Simulation summary

| Crystal | Space group | Case | observed | Method | Remark | Result |
|---|---|---|---|---|---|---|
| 2H-niobium(IV) sulfide | - | (0001)-plane biaxial strain: +2.4%, cell clamped out of plane | - | GFN1-xTB (tight binding) | doubtful: it relaxed to a cell whose proportions differ from the given one's by over 8% | wavenumber of the lowest-lying optical phonon at the Brillouin zone centre (negative if imaginary) -44.73 cm^-1 |
| NaAlS2 (sodium aluminum sulfide) | R-3m, rhombohedral | - | - | DFT-r2SCAN | - | lattice constant a 3.549 Å; c lattice constant 19.56 Å; mass per unit volume 2.664 g/cm3; average nearest-neighbour interatomic distance 2.533 Å |
| MgHfCoGa intermetallic | F-43m, cubic | - | - | SevenNet-l3i5 (machine-learned potential) | - | arithmetic mean of the Voigt and Reuss shear moduli 20.32 GPa; Hill Young's modulus E_H 57.67 GPa; elastic stiffness constant C11 136.9 GPa; elastic stiffness constant C12 109.2 GPa; elastic stiffness constant C44 26.22 GPa; Poisson's ratio (Voigt–Reuss–Hill average) 0.419 |
| Hg2Mg2Se3Te | R3m, rhombohedral | - | - | PET-OMAD-S (machine-learned potential) | - | formation energy -0.61 eV atom⁻¹ |
| CsInI2 (cesium indium iodide) | C2/c, monoclinic | - | - | DFT-PBEsol | - | theoretical E_g 2.18 eV |
| Fe3GaAl2 | P4/mmm | - | - | DFT-HSE06 | doubtful: it relaxed to a cell whose proportions differ from the given one's by over 8% | elastic stiffness constant C44 57.62 GPa; maximum atom-resolved spin moment 2.882 μ_B |
| LaYCu2 intermetallic | Amm2, orthorhombic | - | - | DFT-r2SCAN | - | mass per unit volume 6.332 g/cm3; average nearest-neighbour interatomic distance 2.796 Å; lattice constant a 4.557 Å; cell parameter along the b axis 3.884 Å; c lattice constant 10.52 Å; mean distance d_avg of the 9 nearest atoms from the Cu site 2.959 Å |
| Cu2CdPbSTe3 | Cm | - | - | DFT-HSE06 | doubtful | theoretical direct gap E_g,dir 0.253 eV |
| arsenopyrite-type iridium dinitride | - | uniaxial strain ε = +1.5% along [100] | - | B3LYP+SOC | without LO-TO splitting | highest-frequency Γ mode without LO–TO splitting 888 cm^-1 |
| Cd2Sb2O7 (cadmium pyroantimonate) | C2/m, monoclinic | - | - | DFT-PBEsol | - | effective mass of electrons 0.25 m0 |
| Si5C | I-4m2 | - | - | DFT-HSE06 | doubtful: it includes the strain energy of another functional's geometry | formation energy 0.25 eV atom⁻¹ |
| MgCsH2F | P4/mmm, tetragonal | - | - | DFT-PBEsol | - | wavenumber of the lowest-lying optical phonon at the Brillouin zone centre (negative if imaginary) 159.8 cm^-1; ε_∞ (isotropic average) 3.559; orientationally averaged refractive index in the long-wavelength limit 1.887; double refraction (n_e − n_o) -0.079 |
| ordered In0.5Ga0.5S | I4/mcm, tetragonal | - | - | DFT-PBEsol | - | K_0 39 GPa |
| AlGa3SnSb2Te | Cm | - | - | DFT-r2SCAN | doubtful | effective mass of electrons 0.13 m0 |
| AlGa3P3N | Pmm2, orthorhombic | - | - | DFT-r2SCAN | - | wavenumber of the lowest-lying optical phonon at the Brillouin zone centre (negative if imaginary) 100.8 cm^-1 |
| Zn2Ba2SiGe | P-6m2, hexagonal | - | - | DFT-HSE06 | - | wavenumber of the lowest-lying optical phonon at the Brillouin zone centre (negative if imaginary) 66.08 cm^-1 |
| Ti2LiAl3 | Cmmm | - | - | PET-OMat-S (machine-learned potential) | - | K_0 86 GPa |
| Y4HfZrN6 (yttrium hafnium zirconium nitride) | C2/m, monoclinic | -2.4% isotropic strain within the (001) plane | - | PET-MAD-S 1.6 (machine-learned potential) | - | E_strain 19.72 meV atom⁻¹; direction-averaged in-plane stress σ_ip (positive for tension) -10.01 GPa |
| Pb4Se2STe | Cm, monoclinic | uniaxial strain ε = +2% along [001] | - | DFT-HSE06 | - | atomic volume 30.2 Å³/atom |
| TaNb2Au6Pb3 intermetallic | Cmmm, orthorhombic | - | - | r2SCAN+SOC | - | electronic density of states near the Fermi level (within about 0.4 eV) 0.575 states/eV per atom |
| NbRhGe (niobium rhodium germanide) | F-43m, cubic | uniaxial strain ε = +1.5% along [110] | - | MACE-MPA-0 (machine-learned potential) | - | atomic volume 18.2 Å³/atom |
| Al2Ge (aluminum germanide) | P-3m1, trigonal | - | - | r2SCAN+D3(BJ) | - | wavenumber of the lowest-lying optical phonon at the Brillouin zone centre (negative if imaginary) 188.8 cm^-1 |
| ScTiRu intermetallic | P-62m, hexagonal | - | - | DFT-PBEsol | - | K_0 134 GPa |
| RbFeSe2 (rubidium iron selenide) | C2/c, monoclinic | (010)-plane biaxial strain: +1.6%, cell clamped out of plane | - | DFT-PBEsol | - | magnetization M 0.00 μB per atom |
| Na3In2GaO6 | P-31m | -1% uniaxial strain along [0001] | - | r2SCAN+rVV10+SOC | - | atomic volume 11.7 Å³/atom |
| SrRbCO3F | P-6m2, hexagonal | - | volume = 16.65 Å³/atom (293 K, diffraction) | MS0 | - | atomic volume 16.9 Å³/atom |
| BaAs2 (barium arsenide) | C2/c, monoclinic | - | BaAs2 (Pc): volume = 28.99 Å³/atom (diffraction) | MS1 | doubtful | atomic volume 28.8 Å³/atom |
| MgScGa2 intermetallic | P4/mmm, tetragonal | - | - | DFT-HSE06 | - | theoretical E_g 0.00 eV |
| Al5InAs4P2 | P3m1, trigonal | - | - | SOGGA11-X | - | theoretical E_g 3.93 eV |
| MnCu | P4/mmm | on the lattice of MnPd | - | HISS | - | magnetization M 0.00 μB per atom |
| RhPSe | P213, cubic | - | - | PET-MAD-S 1.6 (machine-learned potential) | without LO-TO splitting | highest-frequency Γ mode without LO–TO splitting 379 cm^-1 |
| Sr2TlGa3P4 (strontium thallium gallium phosphide) | Cm, monoclinic | - | - | DFT-HSE06 | - | theoretical E_g 0.58 eV |